{"compound": "TaP", "space_group": "P63/mmc", "system": "at 5 GPa", "method": "PBE", "remark": "without LO-TO splitting", "highest-frequency Γ mode without LO–TO splitting [cm-1]": 429, "observed": "TaP (I41md) at ambient pressure: highest zone-centre phonon = 411 cm⁻¹ (single crystal, Raman at room temperature)"}
{"compound": "Sr2CaTi3O9", "space_group": "Cmmm", "method": "SevenNet-0 (machine-learned potential)", "remark": "without LO-TO splitting", "highest-frequency Γ mode without LO–TO splitting [cm-1]": 783}